First-principles data

According to GW (G0W0 from PBE), rutile GeO2 (P42/mnm) (P = 6 GPa) has a calculated band gap of 4.0 eV. Experiment gives GeO2 (rutile, P42/mnm) at ambient pressure an optical gap of 5.35 eV (direct-allowed transition).
According to DFT-PBEsol, cubic lithium iodide (LiI) (Fm-3m) ((001)-plane biaxial strain: +1.5%) has a calculated band gap of 4.2 eV. In the lab, unstrained LiI (Fm-3m) shows a band gap of 6.0 eV.
At the DFT-PBEsol level, cubic vanadium antimonide (V3Sb) (Pm-3n) (at the lattice parameters of Nb3Sb) shows a calculated band gap of 0.0 eV. Experiment gives unstrained V3Sb (A15, Pm-3n) a band gap of 0 eV (a metal, no gap).
At the DFT-HSE06 level, hexagonal CaYGeH (P-6m2) shows a calculated band gap of 0.0 eV.
At the DFT-PBEsol level, CaGaSiH (P3m1) (remark: doubtful: the gap is so narrow that the bands may be crossed or inverted) shows a calculated band gap of 0.1 eV.
According to DFT-HSE06, rhombohedral Al4C3 has a calculated band gap of 2.2 eV. Experiment gives it a band gap of 2.3 eV (single crystal, optical absorption).
According to GW (G0W0 from PBE), Be2C (Fm-3m) (-0.8% uniaxial strain along [111]) has a calculated band gap of 1.9 eV.
According to DFT-PBEsol, wurtzite GaN ((11-20)-plane biaxial strain: +0.8%) has a calculated band gap of 1.8 eV. Measurements on unstrained GaN (2H, P63mc) find a band gap of 3.4 eV.
At the DFT-r2SCAN level, cubic cesium silver yttrium chloride (Cs2AgYCl6) (Fm-3m) shows a calculated band gap of 4.4 eV.
At the PW91 level, tetragonal Cu-In compound CuIn2 (I4/mcm) (at the lattice parameters of AgIn2) shows a calculated band gap of 0.0 eV.
According to DFT-PBE, sphalerite (ZnS) ((001)-plane biaxial strain: +1%) has a calculated band gap of 1.9 eV. In the lab, unstrained ZnS (zincblende, F-43m) shows a band gap of 3.66 eV (300 K, direct).
At the HSE03 level, tetragonal SiSe2 (I-42d) shows a calculated band gap of 3.0 eV. Experiment gives SiSe2 (phase not stated) a band gap of 2.4 eV.
At the GW (G0W0 from PBE) level, cubic sodium oxide (Na2O) (Fm-3m) (-1% uniaxial strain parallel to [001]) shows a calculated band gap of 3.7 eV.
According to HSE06@PBE, calcite-type CdCO3 has a calculated band gap of 4.6 eV.
According to HSEsol, trigonal scandium indium nitride (Sc2InN3) (P-3m1) has a calculated band gap of 2.1 eV.
At the HSE06@PBE level, cubic zinc oxide (ZnO) (F-43m) ((001)-plane biaxial strain: +1.2%) shows a calculated band gap of 2.4 eV. Measurements on unstrained ZnO (zinc blende, F-43m) find a band gap of 3.27 eV.
According to DFT (LDA), MgZnO2 (R-3m) (+1.6% uniaxial strain along [1-100]) has a calculated band gap of 2.8 eV. Experiment gives Mg0.5Zn0.5O (alloy) a band gap of 4.5 eV (film, metastable solid solution).
According to HSE06@PBE, rock-salt CaSe has a calculated band gap of 3.1 eV. When CaSe (Fm-3m) is measured, the band gap is 3.85 eV (NaCl type, single crystal, 2 K, indirect, X conduction band to Gamma valence band).
According to r²SCANh, wurtzite AlN has a calculated band gap of 5.6 eV. Experimentally, it has a band gap of 6.2 eV (adamantine, 300 K).
According to GW (G0W0 from PBE), rock-salt BaS (Fm-3m) has a calculated band gap of 3.5 eV. As measured, it has a band gap of 4.0 eV.
At the PBE+D3 level, tetragonal InBN2 (P-4m2) ((001)-plane biaxial strain: -2%) shows a calculated band gap of 0.7 eV.
At the DFT (LDA) level, D022 VAl3 (I4/mmm) (+4.5% uniaxial strain along [110]) shows a calculated band gap of 0.0 eV.
According to PBEsol+SOC, rhombohedral ZrSiC2 (R3m) (uniaxial strain ∥ [0001]: +2.25%, transverse dimensions constant) has a calculated band gap of 0.9 eV.
At the HSE06@PBE level, trigonal mercury zinc sulfide (HgZnS2) (P3m1) shows a calculated band gap of 1.5 eV.